[PBE+U] Cs2Fe2O3 (space group I213): largest local spin magnetic moment μ_spin = 3.640 μ_B
[PBE+U] GdPd9Ga2 (space group #141): largest local spin magnetic moment μ_spin = 6.900 μ_B
[DFT (PBE)] Gd3AlGe (space group Pm-3m): largest local spin magnetic moment μ_spin = 6.817 μ_B
[PBE+U] chromium sulfide bromide (CrSBr), nanosheet, -2.4% in-plane uniaxial strain perpendicular to the shortest lattice vector: largest local spin magnetic moment μ_spin = 2.966 μ_B
[PBE+U] Na2CuF4 (space group #14): largest local spin magnetic moment μ_spin = 0.823 μ_B
[DFT (PBEsol)] pyrophanite (manganese titanate): largest local spin magnetic moment μ_spin = 4.186 μ_B [lab value: ordered moment 4.529 μB (for Mn, 5 K, neutron powder diffraction)]
[revPBE] FeSnF4 (space group Cmmm), on the lattice of FeCoF4: largest local spin magnetic moment μ_spin = 3.578 μ_B
[MS2] rhombohedral bismuth ferrite, biaxially strained by +2% in the (0001) plane: largest local spin magnetic moment μ_spin = 2.091 μ_B [lab value: unstrained BiFeO3 (R3c): ordered moment 3.75 μB (for Fe)]
[DFT (PBE)] YCo3Pd2 (space group #182): largest local spin magnetic moment μ_spin = 1.660 μ_B
[DFT (PBE)] Fe5Sn2As (space group #55): largest local spin magnetic moment μ_spin = 2.390 μ_B
[r2SCAN meta-GGA] Cs4Cr2O5 (space group C2/c): largest local spin magnetic moment μ_spin = 2.640 μ_B
[r2SCAN meta-GGA] Ba3PtCrO6 (space group #15): largest local spin magnetic moment μ_spin = 3.620 μ_B
[HSE06 hybrid DFT] V4AlSe8 (space group F-43m), on the lattice of V4AlS8: largest local spin magnetic moment μ_spin = 1.464 μ_B
[r2SCAN meta-GGA] Li3FeCo2O6 (space group #12): largest local spin magnetic moment μ_spin = 4.100 μ_B
[r2SCAN+rVV10] TiMo2ReS8 (space group P3m1): largest local spin magnetic moment μ_spin = 0.696 μ_B
[DFT (PBEsol)] NiCdTi2O6 (space group R3), on the lattice of NiZnTi2O6: largest local spin magnetic moment μ_spin = 1.478 μ_B